Simulation summary

compound, space group, case, theory, volume [Å³ per atom], expt.
Zr12MgCa7O32, Cm, spin-restricted, DFT (r2SCAN), 14, -
MoNa3Cl6, P-31c, -, r2SCAN+rVV10, 24, "volume 25.05 Å³/atom (293 K, diffraction)"